* Y2NiGe, (010) film, about 8 Å thick (on the ordered crystal's own axes), with Pd for the outermost Ni: GGA-PBEsol avg. NN distance r_NN 2.671 Å, out-of-plane distance between the outermost atoms 6.167 Å, substituent–host NN distance in the slab 2.691 Å
* cotunnite-type CaF2, N_i⁰, periodic cell with 48 atoms: GGA-PBEsol net spin magnetisation per cell 1 μ_B, largest local magnetic moment (spin contribution) 0.490 μ_B
* (0 0 1) LiPoO2Br surface [P2_1/m], film 7.2 angstroms in thickness: GGA-PBEsol surface energy σ 0.8 J/m2
* Rh2MoO6 [P4_2/mnm], O_i⁰, periodic cell with 36 atoms: r²SCAN largest atomic shift in the host crystal 0.678 Å
* BiS2 [C2/m], Te_S (site 4 of 4), site fraction 1/24: TASK theoretical largest E_g near the Fermi energy 1.810 eV, theoretical energy separation between the highest filled and lowest empty states 1.810 eV [measured: BiS2 (monoclinic high-pressure phase, C2/m): band gap 1.1 eV (powder, UV-Vis-NIR spectroscopy)]
* ordered Hf0.25Zr0.25Ti1.5Pd2InSb [C2]: N12 (remark: doubtful: it includes the strain energy of another functional's geometry) E_f -0.5 eV per atom
* K2PdS2 [Immm], Sb_Pd, site fraction 1/7: r²SCAN net spin magnetisation per cell 1 μ_B, largest local magnetic moment (spin contribution) 0.236 μ_B
* (1 1 0) Ir4Rh5Ni surface [P4/mmm], film 5.7 angstroms in thickness: GGA-PBEsol DOS near E_F (about ±0.2 eV) 1.515 states/eV per atom, largest local magnetic moment (spin contribution) 0.000 μ_B
* (0 1 0) MnP-type WP surface [Pnma], film 6.5 angstroms in thickness: r2SCAN+SOC DOS near E_F (about ±0.2 eV) 0.501 states/eV per atom
* PrRuSi [P4/nmm]: GGA-PBEsol DOS near E_F (about ±0.4 eV) 2.356 states/eV per atom, spin polarization P close to the Fermi level 70.11 %, largest local magnetic moment (spin contribution) 2.050 μ_B [measured: ordered moment 2.67 μB (for Pr, neutron diffraction)]
* CuMn2Ge2 [Pmma], neutral Cu interstitial, 30-atom cell: BEEF-vdW DOS near E_F (about ±0.4 eV) 0.549 states/eV per atom, spin polarization P close to the Fermi level 0.00 %, net spin magnetisation per cell 25.56 μ_B, largest local magnetic moment (spin contribution) 2.626 μ_B
* Ba2LaRuS6 [Fm-3m]: r²SCAN (remark: not the ground state) V/N 26 Å3/atom